Simulation summary

Ca3CuN2O [#123], uniaxial ε_[001] = +3%, ε_⊥ = 0
functional: HSE06
theoretical band-gap energy: 0.00 eV

BaZnIn [#12]
functional: PET-OMAD-S (machine-learned potential)
formation energy: -0.35 eV atom⁻¹

ordered In0.5Al0.5N [#156]
functional: HSE06@PBE
theoretical band-gap energy: 1.70 eV
measured: In0.5Al0.5N (alloy, wurtzite, P63mc): optical gap 2.56 eV (film, sputtered on sapphire, degenerate n-type 10^20-10^21 cm-3, Burstein-Moss shifted)

TiTaCo5Pt [Pmm2]
functional: PBEsol
lowest optical phonon frequency at Γ (imaginary shown as negative): 120.5 1/cm

HgN3 (mercurous azide) [#14], pressure: 1 GPa
functional: r2SCAN+D3(BJ)
remark: doubtful
hole effective mass m_h* harmonically averaged over directions: 0.694 m0

VRu3 [#139]
functional: r2SCAN
density: 10.87 g/cm³
average nearest-neighbour interatomic distance: 2.661 Å
unit-cell parameter a: 3.763 Å
lattice constant c: 7.641 Å
mean bond length between the Ru site and its 12 nearest neighbours: 2.674 Å

ordered Sn0.5Si0.5C3 [#38], +2% [010] uniaxial strain
functional: rev-vdW-DF2
elastic strain energy: 0.331 meV atom⁻¹
uniaxial stress σ (positive in tension): 0.392 GPa

RuTiTaO6 [#102], ε_biax = -1.5% in the (001) plane, all other strains zero
functional: r2SCAN
average nearest-neighbour interatomic distance: 1.950 Å
minimum first-shell coordination distance d_min of Ta: 1.958 Å
distance from Ta to its farthest first-shell neighbor: 2.010 Å

C18H10Cl2 [#2], pressure: 4 GPa
functional: HSE06+D3(BJ)
mean atomic volume: 8.7 A^3/atom
measured: C18H10Cl2 (P-1) at ambient pressure: volume 10.80 Å³/atom (293 K, diffraction)

Mg3Cd2ZnSe6 [P-4m2]
functional: BEEF-vdW
mean atomic volume: 27.7 A^3/atom

VSn4 [#121], -1% [100] uniaxial strain
functional: PBEsol
remark: doubtful
maximum atom-resolved spin moment: 1.228 Bohr magnetons

Mg2RuH6 [Fm-3m]
functional: PBEsol
CBM effective mass: 0.71 m0

CaPdP [#194]
functional: r2SCAN
mean atomic volume: 20.0 A^3/atom

Ag3Ga2FeSeS5 [P1]
functional: r2SCAN
formation energy: -0.53 eV atom⁻¹

Sc8Fe3RuPd4 [#139], pressure: 9 GPa
functional: PET-MAD-S 1.6 (machine-learned potential)
mean atomic volume: 15.4 A^3/atom

Ba4Pt2AuZn [P-6m2], +0.8% biaxial strain in the (11-20) plane
functional: HSE06
mean atomic volume: 40.3 A^3/atom